DFT results

[r2SCAN+rVV10] PbSnO2 (Pmm2): theoretical band gap = 0.54 eV
[PBEsol] NiS (nickel(II) sulfide) (Fm-3m), (110) slab, film thickness 13.2 Å: theoretical band gap = 0.00 eV; vs observed: bulk NiS (hexagonal NiAs-type, low-temperature phase, P63/mmc): band gap 0.15 eV (single crystal, optical reflectivity)
[HSEsol] PtS2 (P-3m1), sheet, 1 layer: theoretical band gap = 2.69 eV; vs observed: PtS2 (1T layered, P-3m1): band gap 1.03 eV (few layers, film, 3.8 nm, 77 K, STS)
[HSE06@PBE] (10-10) Fe2P-type barium chloride surface, film thickness 13.9 Å: theoretical band gap = 6.06 eV
[PBE] Hg3Zn3S4Se2 (P1): theoretical band gap = 0.27 eV
[HSE06] (110) zinc blende Si0.5Ge0.5 surface (F-43m), 6.0 Å thick hydrogen-passivated film: theoretical band gap = 2.23 eV; vs observed: Si0.5Ge0.5 (alloy, amorphous): optical gap 1.43 eV (film, hydrogenated a-Si,Ge:H, about 50 at.% Ge, magnetron sputtered, Tauc plot)
[PBE0@PBE] GeSiO4 (I41md), (110) surface, 8.6 Å film: theoretical band gap = 5.66 eV
[PBE0@PBE] BaSrHf2O6 (I-42m): theoretical band gap = 6.34 eV
[GW (G₀W₀@PBEsol)] AlInS3 (R3c): theoretical band gap = 2.20 eV
[HSE06] SC16 GaAs (Pa-3), (110) surface, 4.9 Å film (remark: doubtful: the cells may differ in a second way, such as a distortion that only some of them made, so their differences needn't come from the stated change): theoretical band gap = 1.14 eV; vs observed: GaAs (phase not stated): band gap 1.5 eV (single crystal, (110) face, n-type, tunneling gap at clean surface region, scanning tunneling spectroscopy)
[HSE06+D3(BJ)] ZrTiO4 (Pmn21): theoretical band gap = 4.99 eV; vs observed: ZrTiO4 (alloy, Pbcn): band gap 3.65 eV (diffuse reflectance at room temperature)
[PBE] ZnSnO3 (zinc metastannate) (C2/m): theoretical band gap = 0.86 eV; vs observed: ZnSnO3 (R-3): band gap 3.7 eV (powder, optical absorption)
[HSE06@PBE] ordered HfS0.5Se1.5 (P-3m1), 2D sheet, 2L: theoretical band gap = 1.42 eV; vs observed: bulk HfS0.5Se1.5 (alloy, P-3m1): band gap 1.35 eV (300 K, optical absorption edge)
[HSE06@PBE] SnSe2 (tin diselenide) (Fd-3m): theoretical band gap = 0.94 eV; vs observed: SnSe2 (P-3m1): band gap 1.0 eV (n-type)
[HSE06@PBE] MoWS2Te2 (Cm), 2D sheet, 1 ML: theoretical band gap = 1.72 eV
[PBE+D3(BJ)] Bi2MnSe2Te2 (R-3m), 2D sheet, 2L: theoretical band gap = 0.70 eV
[PBE] (010) NiPtGe2 surface (Pmc2_1), film thickness 12.1 Å: theoretical band gap = 0.00 eV
[PBEsol] (001) CoRh surface (C2/m), film thickness 7.9 Å: theoretical band gap = 0.00 eV
[PBEsol] (100) SnMg2SiN4 surface (I-4), film thickness 4.7 Å: theoretical band gap = 0.86 eV
[PBE] EuS (europium(II) sulfide) (Fm-3m): theoretical band gap = 0.00 eV; vs observed: band gap 1.65 eV (bulk)
[HSE03] Sc2AlGaO6 (R3): theoretical band gap = 5.93 eV
[PBE0@PBE] fluorite CdF2 (Fm-3m), (110) surface, 15.2 Å film: theoretical band gap = 5.77 eV; vs observed: bulk CdF2 (Fm-3m): band gap 8.0 eV (approximate)
[HSEsol] (100) La4N2Se3 surface (Pnnm), film thickness 7.2 Å: theoretical band gap = 2.15 eV
[HSE06@PBE] wurtzite ZnS (P63mc), (10-10) surface, 9.8 Å film: theoretical band gap = 3.47 eV; vs observed: bulk ZnS (2H, P63mc): band gap 3.91 eV (2 K, gap at Gamma)